Sn3Se4 [C2/m, #12]
functional: DFT-r2SCAN
a-axis lattice constant: 15.49 angstrom
b lattice parameter: 4.030 angstrom
c lattice constant: 6.997 angstrom
volumetric mass density: 5.691 g/cm³
mean nearest-neighbor separation: 2.815 angstrom
β (conventional cell): 116.1 deg

BeZnSi2As4 [C2, #5]
functional: DFT-r2SCAN
a-axis lattice constant: 7.736 angstrom
b lattice parameter: 10.80 angstrom
c lattice constant: 12.24 angstrom
volumetric mass density: 4.417 g/cm³
mean nearest-neighbor separation: 2.324 angstrom
β (conventional cell): 108.4 deg

ZnAs2F12 [P-1]
functional: rVV10
a-axis lattice constant: 4.901 angstrom
b lattice parameter: 5.278 angstrom
c lattice constant: 8.522 angstrom

Sr2N2I [C2/c], P substituting for N, 1 in 12
functional: DFT-r2SCAN
a-axis lattice constant: 15.97 angstrom
b lattice parameter: 4.316 angstrom
c lattice constant: 7.115 angstrom
mean nearest-neighbor distance dNN of the dopant site: 1.663 angstrom
per-atom volume change ΔV/V0: 3.392 %

IrCu3 [P4/nmm, #129]
functional: DFT-r2SCAN
a-axis lattice constant: 2.695 angstrom
c lattice constant: 13.56 angstrom
volumetric mass density: 12.90 g/cm³
mean nearest-neighbor separation: 2.529 angstrom
shortest interatomic distance: 2.489 angstrom

Hf4ZrS8Te2, phosphorus-for-sulfur substitution (PS) (site 2 of 4) in a sheet, 1 out of 24
functional: DFT-r2SCAN
a-axis lattice constant: 3.688 angstrom
b lattice parameter: 32.31 angstrom
thickness t measured between outermost atomic centres: 4.073 angstrom
average distance from the dopant site to its 3 nearest neighbors: 2.516 angstrom
change in the in-plane area per atom: -0.498 %

Mn2FeCo [I-4m2, #119]
functional: DFT-PBEsol
remark: doubtful
a-axis lattice constant: 3.456 angstrom
c lattice constant: 6.957 angstrom

Cu3Sn [P63/mmc, #194], platinum-for-copper substitution (PtCu), 5.56% Pt doping
functional: DFT-r2SCAN
a-axis lattice constant: 5.530 angstrom
c lattice constant: 4.294 angstrom
average distance from the dopant site to its 12 nearest neighbors: 2.743 angstrom
per-atom volume change ΔV/V0: 1.158 %

Ag2SiSe3 [P21/c, #14]
functional: DFT-HSE06
a-axis lattice constant: 6.945 angstrom
b lattice parameter: 7.006 angstrom
c lattice constant: 13.96 angstrom
volumetric mass density: 5.332 g/cm³
mean nearest-neighbor separation: 2.402 angstrom
β (conventional cell): 118.2 deg

Fe11Si5 [Pm-3m, #221]
functional: DFT-r2SCAN
a-axis lattice constant: 5.536 angstrom

Au5Sn [R3, #146]
functional: DFT-r2SCAN
a-axis lattice constant: 10.31 angstrom
c lattice constant: 14.38 angstrom
measured: a = 5.092, c = 14.333 Å (trigonal, literature experimental structure)

Ti5In2Bi [I4/mmm], Cd substituting for In, 1 in 8
functional: DFT-r2SCAN
a-axis lattice constant: 4.203 angstrom
c lattice constant: 16.97 angstrom
average distance from the dopant site to its 12 nearest neighbors: 2.988 angstrom
per-atom volume change ΔV/V0: -0.158 %

A15 Ta3Pt
functional: DFT-r2SCAN
a-axis lattice constant: 5.169 angstrom
volumetric mass density: 17.74 g/cm³
mean nearest-neighbor separation: 2.661 angstrom
mean Pt–neighbor distance (12 nearest neighbors): 2.890 angstrom

3R-silver indium oxide, gallium-for-silver substitution (GaAg), 1 out of 7
functional: DFT-r2SCAN
a-axis lattice constant: 3.295 angstrom
c lattice constant: 18.84 angstrom
average distance from the dopant site to its 2 nearest neighbors: 1.999 angstrom
per-atom volume change ΔV/V0: 0.090 %

TiTaNb2Co8 [P3m1], Pt substituting for Co (site 4 of 4), 1 in 24
functional: DFT-r2SCAN
remark: doubtful
a-axis lattice constant: 4.796 angstrom
c lattice constant: 7.790 angstrom
average distance from the dopant site to its 6 nearest neighbors: 2.503 angstrom
per-atom volume change ΔV/V0: 1.352 %

Heusler TiCu2Al, palladium-for-copper substitution (PdCu), 1 out of 16
functional: DFT-r2SCAN
a-axis lattice constant: 5.999 angstrom
average distance from the dopant site to its 8 nearest neighbors: 2.643 angstrom
per-atom volume change ΔV/V0: 0.795 %